DFT results

| compound | space group | functional | remark | V/N [A^3/atom] | observed |
|---|---|---|---|---|---|
| orthorhombic Ir4Co3Ru2 | #44 | PET-OMat-S (machine-learned potential) | - | 13.2 | - |
| orthorhombic CuPdBiSe3 | #19 | PET-OMat-S+D3(BJ) (machine-learned potential) | doubtful: it relaxed to a cell whose proportions differ from the given one's by over 8% | 22.0 | volume 22.66 Å³/atom (diffraction) |
| La2Zn6SiGe | Amm2 | HSE06 | - | 19.4 | - |
| triclinic Li2AlGaTeSe3 | #1 | r²SCAN | - | 24.8 | - |
| AgZnGaSe3 | Cm | HSE06 | - | 24.5 | - |
| ZrTiZn4Al10 | P-1 | PBEsol | - | 16.2 | - |
| rhombohedral FePd2Al4 | #166 | PET-OMat-S (machine-learned potential) | - | 14.9 | - |
| Cd3Zn3S2Te3Se | Pm | r²SCAN | - | 27.4 | - |
| tetragonal LaYAgCu | #99 | r²SCAN | - | 24.0 | - |
| orthorhombic Cs2TaBr2Cl2I2 | #69 | HSE12s | - | 38.9 | - |
| rhombohedral In3S | #166 | HSE06 | - | 25.5 | - |
| ZrMnZn2Cu2 | Imm2 | r²SCAN | - | 14.4 | - |
| tetragonal CsTl3Cd2Ti2O8 | #81 | MACE-MPA-0 (machine-learned potential) | - | 19.8 | - |
| triclinic As5P3 | #1 | r2SCAN+rVV10 | - | 22.1 | - |
| monoclinic Hf3Zr2S5Se5 | #8 | PET-OMAD-S+D3(BJ) (machine-learned potential) | - | 21.5 | - |
| tetragonal V5Cr4Ni | #123 | PET-OMat-S (machine-learned potential) | - | 12.4 | - |
| monoclinic In3Al6BC2 | #12 | SevenNet-l3i5 (machine-learned potential) | - | 17.7 | - |
| tetragonal HfTi2V2N5 | #139 | r²SCAN | - | 9.7 | - |
| tetragonal Sr2Ca2In2N | #141 | MACE-MPA-0 (machine-learned potential) | - | 27.5 | - |
| monoclinic Hf2Zr2S3O3 | #8 | PBEsol | - | 15.5 | - |
| rhombohedral InAl3BAs5 | #160 | r²SCAN | - | 22.2 | - |
| orthorhombic Ni5Au | #65 | SevenNet-0 (machine-learned potential) | - | 12.0 | - |
| monoclinic SnGeSe2S | #4 | r2SCAN+rVV10 | - | 26.5 | - |
| monoclinic MgZnGeSi2O8 | #8 | SevenNet-l3i5 (machine-learned potential) | - | 11.1 | - |
| orthorhombic BaAuIn2Si | #42 | PBEsol | - | 24.5 | - |
| trigonal CsRb3Na2As2 | #156 | MACE-MPA-0 (machine-learned potential) | - | 38.7 | - |
| SrPt2GaAl | I-4m2 | r²SCAN | - | 19.9 | - |
| tetragonal Co2ZnAl3 | #123 | r²SCAN | - | 12.5 | - |
| tetragonal MgCdTe2 | #123 | r²SCAN | - | 27.4 | - |
| hexagonal CaNi2Ga | #194 | r²SCAN | - | 17.8 | - |
| tetragonal Bi2Sb4O8BrCl | #139 | r²SCAN | - | 16.7 | - |
| orthorhombic InGa2As2Sb | #44 | r²SCAN | - | 26.5 | - |